orthorhombic carbon monoxide in Pnma was studied in PBEsol+D4 (remark: doubtful: it relaxed to a cell whose proportions differ from the given one's by over 8%; without LO-TO splitting), where its highest phonon wavenumber at q = 0 (without LO–TO splitting) equals 2142 1/cm. Experiment gives CO (P213) a highest zone-centre phonon of 2139 cm⁻¹ (Raman scattering).